Computed values

When Pt2GeSi [P21/m, #11] (+1.5% biaxial strain in the (010) plane) is calculated with DFT-PBEsol, the volume per atom is 15.8 Å3/atom.
We ran DFT-PBE on TaCo [Pm-3m] (remark: not the ground state) and found that its volume per atom is 14.6 Å3/atom.
When the cadmium zinc telluride CdZnTe2 [R3m, #160] (-2.25% biaxial strain in the (0001) plane) is calculated with bond-order (force field), the volume per atom is 29.8 Å3/atom.
When the tungsten cobalt nickel silicide W8CoNiSi2 [P422, #89] (-3% biaxial strain in the (001) plane) is calculated with DFT-PBEsol, the volume per atom is 13.6 Å3/atom.
We ran DFT-r2SCAN on L12-ordered CrPt3 and found that its volume per atom is 14.8 Å3/atom. Experimentally, it has a volume of 14.52 Å³/atom (diffraction).
When KCNSe [Pbcm, #57] is calculated with DFT-r2SCAN, the volume per atom is 22.6 Å3/atom.
When Zr4GeO10 [Immm, #71] is calculated with SevenNet-l3i5 (machine-learned potential), the volume per atom is 11.0 Å3/atom.
When Mo4Te7S [Cm] (-3% biaxial strain in the (001) plane) is calculated with rev-vdW-DF2, the volume per atom is 23.3 Å3/atom.
When the scandium indium gallium oxide ScInGa2O6 [P-3m1, #164] (-2% biaxial strain in the (0001) plane) is calculated with DFT-PBEsol, the volume per atom is 11.0 Å3/atom.
We ran rev-vdW-DF2 on InPbTe [R-3m] (at 1.5 GPa) and found that its volume per atom is 36.3 Å3/atom.
We ran MACE-MPA-0 (machine-learned potential) on TaSiCSn [P3m1] and found that its volume per atom is 16.9 Å3/atom.
We ran DFT-PBE on TiHfNbN3 [P3m1] and found that its volume per atom is 10.7 Å3/atom.
When the potassium barium iodide KBaI3 [P4/mbm, #127] is calculated with PW91, the volume per atom is 55.5 Å3/atom.
When the potassium zinc selenide K6ZnSe4 [P63mc, #186] (-0.75% biaxial strain in the (0001) plane) is calculated with DFT-PBE, the volume per atom is 33.1 Å3/atom.
We ran DFT-PBEsol on wurtzite ZnS and found that its volume per atom is 19.3 Å3/atom. In the lab, ZnS (P63mc) shows a volume of 19.81 Å³/atom (diffraction).
We ran MACE-MPA-0 (machine-learned potential) on the Mo-Ag compound MoAg [Cmmm, #65] (-2% biaxial strain in the (100) plane) and found that its volume per atom is 16.4 Å3/atom.
We ran DFT-r2SCAN on the yttrium scandium gallium nitride Y2Sc5GaN8 [P4/mmm, #123] and found that its volume per atom is 12.1 Å3/atom.
We ran revTPSS on wurtzite GaN [P63mc] and found that its volume per atom is 11.5 Å3/atom. As measured, it has a volume of 11.52 Å³/atom (diffraction).
When In2AlN2As [P3m1, #156] is calculated with DFT-PBEsol, the volume per atom is 17.0 Å3/atom.
When the indium gallium aluminum antimonide InGa2AlSb4 [Pmm2, #25] (-1.5% biaxial strain in the (100) plane) is calculated with DFT-PBEsol, the volume per atom is 29.6 Å3/atom.
When ScGa2AlN4 [P4mm] is calculated with MACE-MPA-0 (machine-learned potential), the volume per atom is 10.0 Å3/atom.
When antiperovskite Sc3InB [Pm-3m] (at 3 GPa) is calculated with DFT-PBEsol, the volume per atom is 19.3 Å3/atom. As measured, Sc3InB (Pm-3m) at ambient pressure has a volume of 18.96 Å³/atom (diffraction).
When the Ta-Co-Al compound TaCo4Al [P-3m1, #164] (spins alternating (11-20) planes) is calculated with DFT-PBEsol (remark: doubtful: the cell isn't fully relaxed), the volume per atom is 11.8 Å3/atom.
When HfSeTe [P-6m2, #187] is calculated with rev-vdW-DF2, the volume per atom is 27.3 Å3/atom.
We ran DFT-PBEsol on Sr2OCl2 [Cmmm, #65] and found that its volume per atom is 23.3 Å3/atom.
When Ba2RuNbO6 [P4/mmm] (+2% biaxial strain in the (001) plane) is calculated with SevenNet-l3i5 (machine-learned potential), the volume per atom is 14.3 Å3/atom.
When rutile-type ZrO2 [P42/mnm] is calculated with rigid-ion Morse (force field), the volume per atom is 12.8 Å3/atom. In experiments on ZrO2 (P21/c), the volume is 11.74 Å³/atom (diffraction).
When InAl2P3 [I-4m2] is calculated with GFN1-xTB (tight binding), the volume per atom is 23.1 Å3/atom.
When the lithium tantalum oxide LiTaO3 [P4/mbm, #127] is calculated with PET-MAD-S 1.6+D3(BJ) (machine-learned potential), the volume per atom is 11.2 Å3/atom. Experiment gives LiTaO3 (R3c) a volume of 10.57 Å³/atom (293 K, diffraction).
When HfSiO4 [I41md] is calculated with DFT-PBEsol, the volume per atom is 10.1 Å3/atom. In experiments on HfSiO4 (I41/amd), the volume is 10.73 Å³/atom (diffraction).
We ran DFT-PBEsol on the nickel aluminum fluoride NiAlF5 [C2/m, #12] (+0.8% biaxial strain in the (001) plane) and found that its volume per atom is 11.5 Å3/atom.
We ran DFT-PBEsol on hexagonal diamond Sn [P63/mmc] and found that its volume per atom is 34.7 Å3/atom. When Sn (I41/amd) is measured, the volume is 27.06 Å³/atom (298 K, diffraction).